When Ca2MgSi2O7 in P21/c is calculated with DFT-r2SCAN, the second-order elastic constant C11 is 101 GPa, the second-order elastic constant C12 is 12.4 GPa, the second-order elastic constant C13 is 66.7 GPa, the second-order elastic constant C22 is 132 GPa, the second-order elastic constant C23 is 49.0 GPa and the second-order elastic constant C33 is 180 GPa.
We ran DFT-HSE06 on Dy3NiAlS7 in P63, hexagonal (remark: 4f levels left out) and found that its computed smallest direct gap is 2.99 eV.
When LiCaPuF8 in C2, monoclinic is calculated with DFT-HSE06, the computed smallest direct gap is 3.27 eV.
We ran DFT-r2SCAN on MgNiSn2 in Cmcm, orthorhombic and found that its Ni-3d N(E_F) per eV per Ni atom is 0.45, its Sn-5s N(E_F) per eV per Sn atom is 0.13 and its Sn-5p N(E_F) per eV per Sn atom is 0.26.
We ran DFT-r2SCAN on BaSr8Ca3 in P-31m and found that its ΔH_f is 0.01 eV per atom.
We ran DFT-r2SCAN on Ba3In2Ga4 in P3m1, trigonal and found that its magnetic moment is 0.01 μ_B/atom.
When Ba8IrAgAu2 in P2/m, monoclinic is calculated with DFT-r2SCAN, the computed E_g^SOC is 0.00 eV.
We ran DFT-r2SCAN on LaMgCu2Al in I-4m2, tetragonal and found that its d_NN(Cu–Cu) is 2.50 Å, its distance between the nearest copper and aluminum atoms is 2.61 Å, its distance between the nearest magnesium and copper atoms is 2.61 Å and its distance between the nearest lanthanum and copper atoms is 3.22 Å.
We ran r²SCAN+rVV10 on NaZn2(SO3)2(OH)·H2O in P-1 and found that its m_dh* is 6.1 m_0, its valence-band effective DOS at 300 K is 3.8e+20 cm⁻³ and its energy separation between the two highest valence bands is 0.16 eV.
We ran DFT-r2SCAN on alpha-Sr2P2O7 and found that its density of states effective mass for electrons is 0.52 m_0, its effective density of states for electrons at T = 300 K is 9.5e+18 cm⁻³, its energy separation to the next conduction band is 0.69 eV, its m_h is 3.1 m_0, its m_dh* is 5.1 m_0 and its valence-band effective DOS at 300 K is 2.9e+20 cm⁻³.
When Y6NiTe5 in C2/m, monoclinic is calculated with r²SCAN+rVV10 (remark: metallic, and in good metals electrons carry most of the heat), the Pugh ratio (K/G) is 1.51, the speed of longitudinal sound waves is 4.11 km/s, the shear sound velocity is 2.44 km/s, the v_m is 2.70 km/s, the Debye characteristic temperature is 263 K and the κ_min is 0.54 W/(m·K).
We ran r²SCAN+U on Ba2ErCu3O6 in P4/mmm, tetragonal and found that its electron occupation of the 2p subshell per oxygen atom is 5.2 and its mean energy of the filled oxygen 2p states measured from the valence band edge is -2.71 eV.
We ran DFT-r2SCAN on Y4Ge3S12 in R3c, rhombohedral and found that its energy separation between the two highest valence bands is 0.00 eV.
We ran DFT-HSE06 on K3LaF7 in Cm and found that its computed energy gap for one spin direction is 8.64 eV.
We ran DFT-r2SCAN on Li2CuAs in P63/mmc, hexagonal and found that its electron occupation of the 3d subshell per copper atom is 9.8, its E_F-referenced center of mass of the occupied Cu 3d partial DOS is -3.26 eV, its electron occupation of the 4s subshell per arsenic atom is 1.6, its E_F-referenced center of mass of the occupied As 4s partial DOS is -11.75 eV, its electron occupation of the 4p subshell per arsenic atom is 4.7 and its E_F-referenced center of mass of the occupied As 4p partial DOS is -3.56 eV.
When Fe5Co4 in I4/mmm is calculated with DFT-r2SCAN, the Im ε_inter at ħω = 0.5 eV is 27, the Im ε_inter at ħω = 0.75 eV is 23, the Im ε_inter at ħω = 1 eV is 20, the Im ε_inter at ħω = 1.25 eV is 16, the Im ε_inter at ħω = 1.5 eV is 16 and the Im ε_inter at ħω = 2 eV is 17.
When Ba4CaCu2Fe4F28 in C2 is calculated with r²SCAN+U, the second-order elastic constant C46 is -0.1 GPa.
When Na3Li2ReO6 in C2/m, monoclinic is calculated with DFT-r2SCAN, the ΔH_f is -1.99 eV per atom.
When KCr(SO4)2 in P-3, trigonal is calculated with r²SCAN+U, the saturation magnetic polarisation J_s is 0.22 T. Measurements on it find a saturation moment per atom of 0.25 μB (powder, 1.8 K, magnetisation against field).
When CaVSi2O6 in C2/c is calculated with r²SCAN+U, the second-order elastic constant C46 is -7.4 GPa.
When K2PuZrTe4 in P2/m is calculated with r²SCAN+rVV10, the electronic density of states N(E_F) with SO coupling is 0.52 per eV per atom.
When NiICl in C2/m, monoclinic is calculated with r²SCAN+U+rVV10, the m_dh* is 3.1 m_0, the valence-band effective DOS at 300 K is 1.4e+20 cm⁻³ and the valence-band separation E_v1 − E_v2 within the VBM spin channel is 0.17 eV.
We ran DFT-r2SCAN on Na4MnPu3S8 in R-3m, rhombohedral and found that its Mn-3d N(E_F) per eV per Mn atom is 0.005, its Pu-6d N(E_F) per eV per Pu atom is 0.032, its Pu-5f N(E_F) per eV per Pu atom is 2.53 and its S-3p N(E_F) per eV per S atom is 0.027.
We ran DFT-HSE06 on Ba3PbSn2O9 in P-3m1 and found that its computed smallest direct gap is 1.55 eV, its computed E_g^SOC is 1.35 eV and its computed SOC-corrected minimum direct gap is 1.54 eV.
When Tl6MnNbS8 in P-43m, cubic is calculated with r²SCAN+rVV10, the density of states effective mass for electrons is 0.99 m_0, the effective density of states for electrons at T = 300 K is 2.5e+19 cm⁻³, the energy separation to the next conduction band of the same spin is 0.00 eV, the ΔE from CBM to opposite-spin CBM is 0.75 eV, the m_h is 0.25 m_0 and the m_dh* is 0.52 m_0.
We ran DFT-r2SCAN on Ba3Sr2Au2 in C2/m, monoclinic and found that its Ba-5d N(E_F) per eV per Ba atom is 0.82, its Sr-4d N(E_F) per eV per Sr atom is 0.59 and its Au-5d N(E_F) per eV per Au atom is 0.025.
We ran DFT-r2SCAN on YCuSnSe2S in Cmcm and found that its electric field gradient V_zz at Y is -2.18 ×10²¹ V/m², its asymmetry parameter of the electric field gradient at Y is 0.27, its electric field gradient V_zz at Cu is 0.53 ×10²¹ V/m², its asymmetry parameter of the electric field gradient at Cu is 0.14, its abs(C_Q) for Cu is 2.84 MHz and its highest-frequency Cu NQR line is 1.42 MHz.
When La3YGa4 in P4/mmm, tetragonal is calculated with DFT-r2SCAN, the ΔH_f is -0.63 eV per atom.
We ran DFT-HSE06 on GdAsO in Imm2 and found that its computed VBM–CBM gap is 0.00 eV.
We ran r²SCAN+U on BaMnAsO6 in P312, trigonal and found that its CIELAB lightness L* is 40, its CIELAB red-green coordinate a* is -5, its b* (CIELAB color) is -8 and its C* (CIELAB color) is 10.
We ran r²SCAN shifted to the HSE06 gap on K2MnH5 in P4/mmm, tetragonal and found that its long-wavelength limit of the optical refractive index n_∞ is 1.79, its electronic part of the relative permittivity (ε_el) is 3.20, its optical constant n at 589 nm is 1.90, its long-wavelength birefringence is 0.262, its Δn(589 nm) is 0.377 and its lowest photon energy with direct absorption coefficient α_dir ≥ 1 μm⁻¹ is 2.65 eV.
When LaMg8Zn4 in I4/mmm is calculated with DFT-r2SCAN, the ΔH_f is -0.17 eV per atom.